Simulation summary

| Crystal | Symmetry | Method | Result | measured |
|---|---|---|---|---|
| palladium antimonide | Fm-3m | LAK | density of electronic states g(E) within roughly 0.2 eV on either side of the Fermi level 0.545 states/eV per atom; average Fermi velocity 10.64 10⁵ m/s; energy per atom referenced to the P63/mmc structure 198.6 meV per atom | - |
| copper(II) oxide | P63mc | r²SCAN | cell volume per atom 11.1 Å³/atom | CuO (C2/c): volume 10.13 Å³/atom (diffraction) |